Computed values

Task: estimate the r²SCAN result for MnRhSb [F-43m].
Answer: volume 18.9 Å³/atom
In the lab, it shows a volume of 19.34 Å³/atom (diffraction).

Task: estimate the r²SCAN+U+rVV10 result for K2NiMnCl6 [P21/c].
Answer: density 2.92 g/cm³ and energy above competing phases 20 meV/atom

Task: estimate the r²SCAN result for iron palladium [P4/nmm].
Answer: net moment 1.70 μB/atom
Measurements on FePd (alloy, Fm-3m) find a saturation moment per atom of 1.685 μB (magnetic induction).

Q: What does r²SCAN+rVV10 give for BiPd3O6 [Cmmm]?
A: The shear modulus is 58 GPa and the Young's modulus is 158 GPa.

Q: What does r²SCAN give for Ta3GeC [Cmcm]?
A: The density is 14.35 g/cm³, the energy above competing phases is -3 meV/atom, the cohesive energy is 7.64 eV/atom and the states at Fermi level is 0.36 per eV per atom.

Task: estimate the r²SCAN result for Li2Pd [P63/mmc].
Answer: density 4.81 g/cm³, cohesive energy 2.69 eV/atom and states at Fermi level 0.22 per eV per atom

Task: estimate the r²SCAN result for Li3Ru5Si2 [I4/mmm].
Answer: calculated band gap 0.00 eV

Task: estimate the r²SCAN+D4 result for Y2CI2 [P-3m1].
Answer: volume 27.3 Å³/atom

Task: estimate the r²SCANh result for NiTa3S6 [Cm].
Answer: volume 17.6 Å³/atom

Task: estimate the r²SCAN+rVV10 result for Tm2TeO6 [R-3] (no spin).
Answer: bulk modulus 21 GPa

Task: estimate the the learned potential PET-MAD, at its own relaxed structure and not DFT's result for CaO2H2 [Pca21].
Answer: volume in a learned potential, at its own relaxed structure 9.46 Å³ per atom, formation energy in a learned potential, at its own relaxed structures -1.979 eV per atom and energy above rivals in a learned potential, at its own relaxed structures 43 meV per atom
In the lab, CaO2H2 (P-3m1) shows a formation enthalpy of -986.1 kJ/mol (298.15 K, assessed experimental reference value). In the lab, CaO2H2 (P-3m1) shows a volume of 10.84 Å³/atom (83 K, diffraction).

Task: estimate the r²SCAN result for La2Lu3Pb3 [P63/mcm].
Answer: energy above competing phases 86 meV/atom and states at Fermi level 0.47 per eV per atom

Task: estimate the r²SCAN result for ZnBeGe2N4 [I-42m].
Answer: density 5.64 g/cm³, energy above competing phases 35 meV/atom and cohesive energy 4.54 eV/atom

Q: What does r²SCAN+U give for ZnMn2MoO6 [R3]?
A: The net moment is 0.00 μB/atom.

Task: estimate the r²SCAN+U result for MnSbO4 [I41md].
Answer: energy of formation -1.82 eV/atom

Task: estimate the r²SCAN result for Hf5TaOs3Cu [P4/nmm].
Answer: shear modulus 68 GPa and Young's modulus 182 GPa